GGA-PBEsol predicts that CaGa2 in Imma has a density of states N(E) averaged over approximately E_F ± 0.2 eV of 0.314 states/eV per atom and a m.p. of 1183 K. Measurements on CaGa2 (P6/mmm) find a melting point of 1262 K (polycrystal, DSC in sealed Nb ampoule).
CHGNet 0.3.0+D3(BJ) (machine-learned potential) predicts that WMoSe4 in P-6m2 (-2.25% uniaxial strain along [0001]) has an E_strained − E_unstrained of 1.780 meV per atom and an applied uniaxial stress (σ > 0 for tension) of -1.370 GPa.